Simulation summary

With Stillinger-Weber (force field), we obtain for tetragonal HgCd2SeTe2 (I-4m2) a VRH shear modulus G of 20.48 GPa, a polycrystalline Young's modulus (Hill) of 53.46 GPa, an elastic tensor component C11 of 74.75 GPa, an elastic tensor component C12 of 26.81 GPa, an elastic tensor component C13 of 35.31 GPa and an elastic tensor component C33 of 67.69 GPa.
Calculations on trigonal Al2GaNP2 (P3m1) with PET-MAD-S 1.6 (machine-learned potential) yield a VRH shear modulus G of 57.52 GPa, a polycrystalline Young's modulus (Hill) of 144.7 GPa, an elastic tensor component C11 of 169.0 GPa, an elastic tensor component C12 of 53.69 GPa, an elastic tensor component C13 of 55.37 GPa and an elastic tensor component C33 of 241.5 GPa.
Calculations on ZnSe with DFT-PBEsol yield a VRH shear modulus G of 29.11 GPa, a polycrystalline Young's modulus (Hill) of 76.06 GPa, an elastic tensor component C11 of 89.94 GPa, an elastic tensor component C12 of 53.33 GPa, an elastic tensor component C44 of 39.72 GPa and a Poisson's ratio (Hill) of 0.307. When it is measured, the shear modulus is 28.5 GPa (polycrystal), the Young's modulus is 71 GPa (polycrystal), the C11 is 88.3 GPa (average of literature data), the C12 is 49 GPa (sphalerite, single crystal), the C44 is 44.05 GPa (single crystal) and the Poisson's ratio is 0.29.
Calculations on α-cristobalite SiO2 (P41212) (at 3 GPa) with PET-OMAD-S (machine-learned potential) yield a VRH shear modulus G of 38.01 GPa, a polycrystalline Young's modulus (Hill) of 78.25 GPa, an elastic tensor component C11 of 68.79 GPa, an elastic tensor component C12 of 17.76 GPa, an elastic tensor component C13 of 7.81 GPa and an elastic tensor component C33 of 50.26 GPa. In experiments on SiO2 (P41212) at ambient pressure, the shear modulus is 39.1 GPa (single crystal, Brillouin scattering), the C11 is 59.4 GPa (single crystal, Brillouin scattering) and the C33 is 42.4 GPa (single crystal, Brillouin scattering). In experiments on SiO2 (P43212) at ambient pressure, the Young's modulus is 65.2 GPa (Hill average of Brillouin-scattering elastic constants), the C12 is 3.8 GPa (Brillouin scattering) and the C13 is -4.4 GPa (Brillouin scattering).